Calculated properties

At the r²SCAN level, a substitutional antimony impurity at the aluminum site (Sb(Al)) in fluorite-type PtAl2 in Fm-3m (1 in 16) shows a unit-cell edge length a of 5.942 Å, a mean dopant–neighbour distance over the 4 closest atoms of 2.627 Å and a ΔV/V (per-atom volumes) of 1.917 %.
According to r²SCAN, LaPdGe2Si in I4mm has a unit-cell edge length a of 4.480 Å, a c of 9.752 Å, a mass density of 7.105 g cm⁻³, a mean nearest-neighbour distance of 2.609 Å and a separation of the closest pair of atoms of 2.383 Å.
According to r²SCAN, W13Cr3 in Amm2 has a unit-cell edge length a of 6.240 Å, a unit-cell edge length b of 8.798 Å and a c of 8.835 Å.
At the r²SCAN level, Cu2AsSe2S in Cmc21 shows a unit-cell edge length a of 11.19 Å, a unit-cell edge length b of 7.487 Å, a c of 6.306 Å, a mass density of 4.928 g cm⁻³, a mean nearest-neighbour distance of 2.278 Å and a separation of the closest pair of atoms of 2.228 Å.
When Cs2PdI2Cl4 (I4/mmm) is measured, a = 8.146, c = 8.991 Å. At the HSE level, Cs2PdI2Cl4 in I4/mmm shows a unit-cell edge length a of 8.314 Å, a c of 9.093 Å, a mass density of 4.057 g cm⁻³, a mean nearest-neighbour distance of 2.727 Å and a separation of the closest pair of atoms of 2.304 Å.
At the r²SCAN level, Pd substituting for Ag in SrAu2Ag2 in I4/mmm (1 in 10) shows a unit-cell edge length a of 4.177 Å, a c of 12.88 Å, a mean dopant–neighbour distance over the 8 closest atoms of 2.848 Å and a ΔV/V (per-atom volumes) of -0.849 %.
According to r²SCAN, KNaAl2Si2 in P4mm has a unit-cell edge length a of 4.171 Å and a c of 8.038 Å.
At the r²SCAN level, a substitutional cobalt impurity at the zirconium site (Co(Zr)) in Th3P4-type Zr3N4 (1 in 12) shows a unit-cell edge length a of 6.761 Å, a mean dopant–neighbour distance over the 8 closest atoms of 2.286 Å and a ΔV/V (per-atom volumes) of -0.714 %.
Measurements on HoNiBi (F-43m) find a = 6.391 Å (polycrystal, powder X-ray diffraction). According to GGA-PBEsol, half-Heusler HoNiBi has a unit-cell edge length a of 6.398 Å, a mass density of 10.97 g cm⁻³, a mean nearest-neighbour distance of 2.770 Å and a separation of the closest pair of atoms of 2.770 Å.
According to HSE, Ti substituting for V in NaVO2F2 in P21 (1 in 4) has a unit-cell edge length a of 6.478 Å, a unit-cell edge length b of 3.545 Å, a c of 7.293 Å, a mean dopant–neighbour distance over the 5 closest atoms of 1.889 Å and a ΔV/V (per-atom volumes) of 1.579 %.
According to r²SCAN, a substitutional oxygen impurity at the carbon site (O(C)) in Hf3CSb in Cmcm (1 in 6) has a unit-cell edge length a of 3.527 Å, a unit-cell edge length b of 11.46 Å, a c of 8.846 Å, a mean dopant–neighbour distance over the 6 closest atoms of 2.341 Å and a ΔV/V (per-atom volumes) of -0.529 %.
According to r²SCAN, a substitutional palladium impurity at the magnesium site (Pd(Mg)) in MgAl2O4 in I41/amd (1 in 4) has a unit-cell edge length a of 5.787 Å, a c of 8.067 Å, a mean dopant–neighbour distance over the 4 closest atoms of 2.063 Å and a ΔV/V (per-atom volumes) of 2.496 %.
At the r²SCAN level, W5Mo7 in P2/m shows a unit-cell edge length a of 5.465 Å, a unit-cell edge length b of 4.467 Å and a c of 7.745 Å.
At the r²SCAN level, AuNiSb in F-43m shows a unit-cell edge length a of 6.032 Å, a mass density of 11.42 g cm⁻³, a mean nearest-neighbour distance of 2.612 Å and a separation of the closest pair of atoms of 2.612 Å.
According to r²SCAN, CuFeSb in R3m has a unit-cell edge length a of 4.139 Å, a c of 20.23 Å, a mass density of 8.006 g cm⁻³, a mean nearest-neighbour distance of 2.559 Å and a separation of the closest pair of atoms of 2.484 Å.
According to r²SCAN, Ta3TiC4 in R-3m has a unit-cell edge length a of 3.136 Å, a c of 30.67 Å, a mass density of 12.18 g cm⁻³, a mean nearest-neighbour distance of 2.213 Å and a separation of the closest pair of atoms of 2.200 Å.
At the r²SCAN level, ordered Ge0.75Si0.25 in Pmm2 shows a unit-cell edge length a of 3.950 Å, a unit-cell edge length b of 6.526 Å and a c of 6.841 Å.
At the r²SCAN level, Hf substituting for Ag in delafossite AgInO2 in R-3m (1 in 7) shows a unit-cell edge length a of 3.293 Å, a c of 19.16 Å, a mean dopant–neighbour distance over the 2 closest atoms of 2.003 Å and a ΔV/V (per-atom volumes) of 1.664 %.
At the r²SCAN level, Sn2CN2O in Pccn shows a unit-cell edge length a of 5.461 Å, a unit-cell edge length b of 13.51 Å and a c of 5.561 Å.
According to r²SCAN, TaVSi in Pnma has a unit-cell edge length a of 6.523 Å, a unit-cell edge length b of 3.382 Å and a c of 7.871 Å.
At the r²SCAN+D3(BJ) level, IrSnSe4 in C2/m shows a unit-cell edge length a of 11.52 Å, a unit-cell edge length b of 3.710 Å, a c of 6.649 Å, a mass density of 7.504 g cm⁻³, a mean nearest-neighbour distance of 2.520 Å and a conventional unit cell angle β of 102.5 deg.
At the r²SCAN+rVV10 level, a substitutional bismuth impurity at the selenium site (Bi(Se)) (site 3 of 3) in ordered MoSe0.75Te1.25 in Pm (1 in 6) shows a unit-cell edge length a of 5.987 Å, a unit-cell edge length b of 3.468 Å, a c of 14.02 Å, a mean dopant–neighbour distance over the 3 closest atoms of 2.871 Å and a ΔV/V (per-atom volumes) of 0.818 %.
In experiments on SrAu2Ge2 (ThCr2Si2 type, I4/mmm), the density is 9.89 g/cm³ (X-ray density, X-ray diffraction). At the GGA-PBEsol level, SrAu2Ge2 in Fmmm shows a unit-cell edge length a of 6.390 Å, a unit-cell edge length b of 6.379 Å, a c of 10.35 Å, a mass density of 9.865 g cm⁻³, a mean nearest-neighbour distance of 2.737 Å and an average distance from Sr to its 16 nearest neighbors of 3.432 Å.
At the r²SCAN level, a substitutional barium impurity at the cesium site (Ba(Cs)) (3-fold site) in Cs4In2S5 in P-1 (1 in 16) shows a unit-cell edge length a of 8.073 Å, a unit-cell edge length b of 9.720 Å, a c of 11.10 Å, a mean dopant–neighbour distance over the 3 closest atoms of 3.195 Å and a ΔV/V (per-atom volumes) of 0.457 %.